C2H8ONI (P-1): calculated and measured properties

Volume: calculated: r2SCAN+rVV10 10.24 Å³/atom | experiment: 10.55 Å³/atom (150 K, diffraction)